Simulation summary

[PBEsol] RuNiSi2 (space group P21): bulk modulus K = 232 GPa
[PET-OMat-S (machine-learned potential)] CrCoB2 (space group No. 38): bulk modulus K = 282 GPa
[r2SCAN] MoTiN2 (space group No. 123): bulk modulus K = 323 GPa
[GFN1-xTB (tight binding)] alpha-Sn (space group Fd-3m): bulk modulus K = 59 GPa; vs experimental value: bulk modulus = 43 GPa (diamond cubic (alpha))
[PBE] ordered K0.5Rb0.5Au (space group No. 225): bulk modulus K = 13 GPa
[MACE-MPA-0 (machine-learned potential)] LaAlSc2O6 (space group No. 155): bulk modulus K = 136 GPa
[MACE-MPA-0 (machine-learned potential)] RuNi2Cu (space group No. 160): bulk modulus K = 206 GPa
[PET-OMat-S (machine-learned potential)] NiRuAl6 (space group No. 187): bulk modulus K = 125 GPa
[LAK] rock-salt ScN (space group Fm-3m): bulk modulus K = 224 GPa; vs experimental value: bulk modulus = 221 GPa (powder, synchrotron XRD in a diamond anvil cell to 53.9 GPa)
[MACE-MPA-0 (machine-learned potential)] Pb6HgZnSe8 (space group No. 10): bulk modulus K = 25 GPa
[rigid-ion Morse (force field)] Sr3Ti2ZrO9 (space group No. 123): bulk modulus K = 173 GPa
[PET-OMat-S+D3(BJ) (machine-learned potential)] SrBiO2Cl (space group No. 63), on the lattice of SrBiO2Br: bulk modulus K = 37 GPa
[MACE-MPA-0 (machine-learned potential)] Ti4FeIr2Co (space group No. 166): bulk modulus K = 182 GPa
[PET-OMAD-S (machine-learned potential)] ordered CdS0.5Se0.5 (space group No. 160): bulk modulus K = 55 GPa
[MACE-MPA-0 (machine-learned potential)] TiNiSi2 (space group No. 123): bulk modulus K = 187 GPa
[PBEsol] Au3TaSe2Te2 (space group No. 35): bulk modulus K = 33 GPa